[DFT (PBEsol)] ordered CdS0.5Se0.25Te0.25 in Cm: hole mass (harmonic mean over directions) = 0.204 m_e
[DFT (PBE)] Sc2Ga2SiO8 in C2/m: formation energy = -2.6 eV per atom
[PBE+U] LiFe2Al3O8 in R3m: volume = 10 Å³ per atom
[LAK] WTeO6 in Pmmn (remark: doubtful): density of states within about 0.4 eV of the Fermi level = 0.138 states/eV per atom
[DFT (PBE)] CuCo2Ge2 in Pmma, +1.6% biaxial strain in the (100) plane, other dimensions held: density of states within about 0.2 eV of the Fermi level = 0.585 states/eV per atom, spin polarisation near the Fermi level = -10.37 %, largest spin moment on one atom = 0.430 μB, energy relative to the unstrained cell = 7.532 meV/atom, mean in-plane stress, positive in tension = 5.596 GPa
[r2SCAN meta-GGA] hematite (Fe2O3) (remark: doubtful: the run may have ended in a false, metastable or unconverged electronic or spin state): electron effective mass = 3.16 electron masses
[DFT (PBE)] Sb2S2Te in I4/mmm (remark: doubtful): density of states within about 0.2 eV of the Fermi level = 0.143 states/eV per atom
[DFT (PBE)] ordered Hf0.5Zr0.25Ti0.25N in Cm, -1.6% biaxial strain in the (001) plane: longest distance from Zr to its first shell of neighbours = 2.342 Å, strain normal to the (001) plane = 1.130 %
[SevenNet-l3i5+D3(BJ) (machine-learned potential)] ScInGa2O6 in P-3m1: volume = 11 Å³ per atom
[r2SCAN meta-GGA] stishovite (SiO2) in P42/mnm: volume = 8 Å³ per atom; vs experimental value: volume = 7.75 Å³/atom (diffraction)
[rVV10] ordered W0.5Mo0.5Te2 in Pmma, -1% uniaxial strain along [001]: longest distance from Mo to its first shell of neighbours = 2.765 Å, mean transverse strain = 0.217 %
[DFT-LDA] Ta2O5 in Cmmm, -1.5% biaxial strain in the (010) plane, other dimensions held (remark: doubtful): electron effective mass = 0.38 electron masses
[EAM (force field)] FeCo3Ni2 in P3m1: lowest optical phonon at the zone centre (negative if imaginary) = 31.42 cm⁻¹
[DFT (PBEsol)] ordered Sc0.5Al0.5N in C2/m: shortest distance from Al to its first shell of neighbours = 2.052 Å, longest distance from Al to its first shell of neighbours = 2.178 Å
[DFT (PBEsol)] scheelite SrWO4 in I41/a, +3.6% uniaxial strain along [001], other dimensions held (remark: without LO-TO splitting): highest zone-center phonon = 907 cm⁻¹; vs experimental value: unstrained SrWO4 (I41/a): highest zone-centre phonon = 921 cm⁻¹ (room-temperature Raman scattering)
[DFT (PBEsol)] ScGa2AlO6 in R3: electron effective mass = 0.36 electron masses
[DFT (PBEsol)] Sc3GaAl2N6 in Cm, +2.25% shear strain between [100] and [001]: hole mass (harmonic mean over directions) = 1.534 m_e, energy relative to the unstrained cell = 1.978 meV/atom, shear stress = 2.315 GPa
[DFT (PBEsol)] KMgBi in P4/nmm: volume = 33 Å³ per atom
[GW (G₀W₀@PBE)] GaN in P63/mmc: calculated band gap = 2.3 eV; vs experimental value: GaN (2H, P63mc): band gap = 3.39 eV (300 K)
[rev-vdW-DF2] WMo2SnTe8, sheet, +0.75% uniaxial strain in its plane, at right angles to a shortest lattice vector (remark: doubtful): work function = 4.7 eV
[DFT-LDA] Cd2PI in P3m1, -0.8% biaxial strain in the (0001) plane: lowest optical phonon at the zone centre (negative if imaginary) = 27.35 cm⁻¹
[DFT (PBE)] B2 CoAl, -1% biaxial strain in the (001) plane (remark: without LO-TO splitting): highest zone-center phonon = 335 cm⁻¹
[r2SCAN meta-GGA] tetragonal PbTiO3 in P4mm (remark: doubtful: it includes the strain energy of another functional's geometry): energy relative to the Pm-3m structure = -27.06 meV/atom
[DFT (PBEsol)] GaBAs2 in R3m: lowest optical phonon at the zone centre (negative if imaginary) = 78.86 cm⁻¹